Calculated properties

## Li2MnP2O7 (P2_1/c)
r²SCAN+U shifted to the HSE06 gap results
refractive index at long wavelengths: 1.61
electronic permittivity: 2.60
refractive index at 589 nm: 1.62
birefringence at long wavelengths: 0.003
birefringence at 589 nm: 0.003
Abbe number: 76

## CsAc2F7 (Cmmm)
DFT (r2SCAN) results
field gradient Vzz (Cs): 6.54 ×10²¹ V/m²
field gradient's asymmetry (Cs): 0.85
quadrupole coupling size (Cs): 0.543 MHz
highest NQR line (Cs): 0.107 MHz
field gradient Vzz (Ac): 17.0 ×10²¹ V/m²
field gradient's asymmetry (Ac): 0.26

## Hf3Zn7Al2 (R-3m)
DFT (r2SCAN) results
states at Fermi level with spin-orbit coupling: 0.36 per eV per atom
cohesive energy with spin-orbit coupling: 3.21 eV/atom

## cubic sodium thioantimonate
DFT (r2SCAN) results
volume: 23.1 Å³/atom
experiment: Na3SbS4 (P-421c): volume 23.39 Å³/atom (diffraction)

## YAgSnS3 (Pnma)
DFT (r2SCAN) results
electrons per atom (filled shells, Ag 4d): 9.8
band centre from the valence band top (filled shells, Ag 4d): -3.85 eV
electrons per atom (filled shells, Y 4d): 1.7
electrons per atom (filled shells, Sn 5s): 1.7
band centre from the valence band top (filled shells, Sn 5s): -5.92 eV
electrons per atom (filled shells, Sn 5p): 1.9

## La4SnGeTe2 (P2/m), 119Sn Mössbauer spectrum
r²SCAN+rVV10 results
isomer shift against CaSnO3 or SnO2 (Sn): 2.01 mm/s
quadrupole splitting (Sn): 0.21 mm/s
field gradient Vzz (Sn): -2.41 ×10²¹ V/m²
field gradient's asymmetry (Sn): 0.62

## Li2SrSiS4 (I-42m)
r²SCAN shifted to the HSE06 gap results
refractive index at 589 nm (across c): 2.17
refractive index at 589 nm (along c): 2.16

## cadmium selenide (I4/m)
r²SCAN+rVV10 results
computed band gap: 1.19 eV
experiment: CdSe (P63mc): band gap 1.7 eV (bulk)

## ZrMnC (P-62m)
DFT (r2SCAN) results
states at the Fermi level per eV per atom of its element (Zr 4d): 0.48
states at the Fermi level per eV per atom of its element (Mn 3d): 0.68
states at the Fermi level per eV per atom of its element (C 2p): 0.25

## Ca3YPt8 (R3m)
DFT (r2SCAN) results
computed band gap: 0.00 eV

## CuIn3Se5 (P1)
r²SCAN+rVV10 results
energy above hull: 4 meV/atom
cohesive energy: 3.45 eV/atom
density: 5.55 g/cm³

## K2CdFeF6 (I4/mmm)
r²SCAN+U shifted to the HSE06 gap results
computed onset above band gap: 2.77 eV
onset of direct absorption at 10 per μm: 6.05 eV
direct absorption at 589 nm: 0.00 per μm
efficiency of an ideal solar cell 0.5 μm thick by direct absorption: 0.0 %

## MnGa2MoO8 (Cmmm)
r²SCAN+U results
electrons per atom (filled shells, Mn 3d): 4.8
band centre from the valence band top (filled shells, Mn 3d): -4.22 eV
electrons per atom (filled shells, Ga 4s): 0.5
band centre from the valence band top (filled shells, Ga 4s): -6.13 eV
electrons per atom (filled shells, Ga 4p): 0.7
band centre from the valence band top (filled shells, Ga 4p): -4.18 eV

## C6H14CuO8 (P2_1/c)
r²SCAN+rVV10 results
net moment: 0.03 μB/atom

## Ce3In5 (Cmcm)
DFT (r2SCAN) results
energy of formation: -0.60 eV/atom

## Pd5Ag5Au2 (C2/m)
DFT (r2SCAN) results
permittivity at 633 nm (ε1): -6.8
permittivity at 633 nm (ε2): 17